Computed values

Task: estimate the r²SCAN result for V2Pd3Au3 in Fmmm.
Answer: volume per atom 15.9 Å³/atom

Q: What does GGA-PBEsol give for Pt2Cu4Al in R3m?
A: The volume per atom is 13.1 Å³/atom.

Task: estimate the rVV10 result for C10 F8 in P21/c (+0.8% uniaxial strain along [010]).
Answer: volume per atom 12.0 Å³/atom
When unstrained C10 F8 (P21/c) is measured, the volume is 11.76 Å³/atom (100 K, diffraction).

Task: estimate the GGA-PBEsol result for Ba2Ti2O5 in Pmmm.
Answer: volume per atom 14.0 Å³/atom

Q: What does BLYP give for V2CrFe in Fm-3m?
A: The volume per atom is 12.4 Å³/atom.

Task: estimate the GGA-PBEsol result for Li2 Na2 Rb3 Te4 Tl1 in Fmm2.
Answer: volume per atom 33.0 Å³/atom

Q: What does r²SCAN give for InBiS2 in R-3m?
A: The volume per atom is 25.8 Å³/atom.

Q: What does PET-OMat-S (machine-learned potential) give for Ag1 Pd1 Sn1 in F-43m?
A: The volume per atom is 21.4 Å³/atom.

Q: What does GGA-PBEsol give for Hg1 Mg2 S1 Se2 in Cmc21?
A: The volume per atom is 25.8 Å³/atom.

Task: estimate the GGA-PBEsol result for Co7 Nb2 in C2/m (at 5 GPa).
Answer: volume per atom 11.4 Å³/atom

Q: What does r²SCAN give for Ba4 O7 Ru2 S1 in C2/m?
A: The volume per atom is 16.4 Å³/atom.

Task: estimate the GGA-PBEsol result for Al5 As4 B2 Bi3 in R3m (at 2 GPa).
Answer: volume per atom 22.9 Å³/atom

Task: estimate the GGA-PBEsol result for La2GaAl2Sn in P-6m2 (P-6m2 order with 25% unlike pairs).
Answer: volume per atom 24.8 Å³/atom

Task: estimate the optB88-vdW result for Cs2 O4 U1 in I4/mmm (+2.25% biaxial strain in the (001) plane).
Answer: volume per atom 21.2 Å³/atom

Task: estimate the PET-OMat-S (machine-learned potential) result for Cu4Ge2TeSSe4 in Cm.
Answer: volume per atom 22.5 Å³/atom

Q: What does GGA-PBEsol give for H6 Pd1 Rb2 in Fm-3m (-0.5% biaxial strain in the (001) plane)?
A: The volume per atom is 16.7 Å³/atom.

Task: estimate the GFN1-xTB (tight binding) result for Mo1 Nb1 S6 W1 in P3m1 (+1.5% uniaxial strain along [11-20]) (remark: doubtful: it relaxed to a cell whose proportions differ from the given one's by over 8%).
Answer: volume per atom 16.9 Å³/atom

Task: estimate the r²SCAN result for Fe2 Ge2 La1 Ti1 in P-3m1.
Answer: volume per atom 17.2 Å³/atom

Task: estimate the CHGNet 0.3.0 (machine-learned potential) result for Co1 Fe1 Si1 in Pnma (at 5 GPa).
Answer: volume per atom 10.5 Å³/atom

Q: What does GGA-PBEsol give for Bi1 Hg2 In1 Sr1 in C2/m (+2% biaxial strain in the (010) plane)?
A: The volume per atom is 28.7 Å³/atom.

Q: What does vdW-DF3-opt2 give for Ag1 Bi1 Ca1 in P63mc (at 2 GPa)?
A: The volume per atom is 25.2 Å³/atom.

Task: estimate the HISS+SOC result for Si2 W3 in P4/mbm.
Answer: volume per atom 14.0 Å³/atom

Task: estimate the PET-OMat-S (machine-learned potential) result for CaHfN2 in R-3m (P2/m order).
Answer: volume per atom 13.1 Å³/atom

Task: estimate the MS2 result for Ag1 Ga2 Ta1 in P4/mmm.
Answer: volume per atom 15.8 Å³/atom

Q: What does r²SCAN give for NbMo in Pm-3m?
A: The volume per atom is 16.7 Å³/atom.

Task: estimate the GGA-PBEsol result for Cd1 Cr1 Pt2 in P4/mmm (-2.4% uniaxial strain along [110]).
Answer: volume per atom 15.0 Å³/atom

Q: What does HSE give for Ge1 In2 Mg1 N4 in I-42m?
A: The volume per atom is 13.5 Å³/atom.

Task: estimate the MACE-MPA-0 (machine-learned potential) result for In4 La3 Y1 in P4/mmm (+3% uniaxial strain along [100]).
Answer: volume per atom 30.0 Å³/atom

Task: estimate the MACE-MPA-0 (machine-learned potential) result for Ba8LaYO10 in P4.
Answer: volume per atom 21.6 Å³/atom

Task: estimate the GGA-PBEsol result for Au7 Hf1 Pt1 in Imm2.
Answer: volume per atom 17.1 Å³/atom

Task: estimate the r²SCAN result for La3Rh4Ge4 in Immm (-3% biaxial strain in the (001) plane).
Answer: volume per atom 19.9 Å³/atom

Q: What does HSEsol give for TaNbPd4 in Cmmm (-2% biaxial strain in the (001) plane)?
A: The volume per atom is 15.0 Å³/atom.